- mercuric bromide (HgBr2) (Cmc21, No. 36): r²SCAN+rVV10 calculated least direct gap 2.62 eV; vs experiment: band gap 3.5 eV
- Cs2BiAlO4 (Pmn21, No. 31): hybrid DFT (HSE06) calculated least direct gap 4.22 eV
- Li5CSe2 (Immm, No. 71): hybrid DFT (HSE06) calculated least direct gap 3.94 eV
- Ba2SrV2O8 (R3m, No. 160): hybrid DFT (HSE06) calculated least direct gap 5.52 eV
- LiF (Fm-3m): DFT (LDA) calculated least direct gap 9.70 eV; vs experiment: band gap 13.7 eV (rock salt, mostly low-temperature values)
- norsethite barium magnesium carbonate (R-3m, No. 166): hybrid DFT (HSE06) calculated least direct gap 6.15 eV
- phosphorus oxynitride (PON) (R32, No. 155): DFT-PBE calculated least direct gap 4.91 eV
- ZnTi(BO3)2 (R-3, No. 148): hybrid DFT (HSE06) calculated least direct gap 4.55 eV, density 4.19 g/cm³, energy above competing phases 61 meV/atom
- LiCaC2N (Cm, No. 8): hybrid DFT (HSE06) calculated least direct gap 3.49 eV
- RbKS (Pnma, No. 62): hybrid DFT (HSE06) calculated least direct gap 3.41 eV
- carbonyl sulfide (COS) (R3m, No. 160): hybrid DFT (HSE06) calculated least direct gap 6.16 eV
- NaFeO2 (Pna21): hybrid DFT (HSE06) calculated least direct gap 4.69 eV, density 3.38 g/cm³; vs experiment: density 3.36 g/cm³ (β, orthorhombic, calculated from X-ray cell)
- Cs4FeS2I2 (Immm, No. 71): r²SCAN+rVV10 calculated least direct gap 1.91 eV
- MgPtTe2Br2 (P-3m1, No. 164): hybrid DFT (HSE06) calculated least direct gap 1.63 eV
- Ba2ThHfO6 (C2/m): hybrid DFT (HSE06) calculated least direct gap 5.96 eV, density 7.94 g/cm³, energy above competing phases 38 meV/atom
- Li6Mg7Ge2As4 (P3m1): hybrid DFT (HSE06) calculated least direct gap 1.48 eV
- ordered Rb1.5K0.5O (R3m, No. 160): hybrid DFT (HSE06) calculated least direct gap 2.99 eV, density 3.64 g/cm³, energy above competing phases 6 meV/atom
- Ca2CrO3 (Immm, No. 71): hybrid DFT (HSE06) calculated least direct gap 2.79 eV, density 3.89 g/cm³, energy above competing phases 39 meV/atom
- cesium chloride (CsCl) (Amm2, No. 38): hybrid DFT (HSE06) calculated least direct gap 6.26 eV; vs experiment: CsCl (Pm-3m): band gap 8.3 eV
- ordered Rb0.5Na0.5PaSe3 (P-31m, No. 162): r²SCAN+rVV10 calculated least direct gap 2.03 eV
- K7As3 (R-3m, No. 166): hybrid DFT (HSE06) calculated least direct gap 0.32 eV, density 2.33 g/cm³, energy above competing phases 16 meV/atom
- LiFe2F6 (C2/m, No. 12): r²SCAN+U calculated least direct gap 2.42 eV
- BiIrSe (Pmn21, No. 31): hybrid DFT (HSE06) calculated least direct gap 1.16 eV
- CaBeSiO4 (I-4, No. 82): hybrid DFT (HSE06) calculated least direct gap 7.24 eV, density 2.80 g/cm³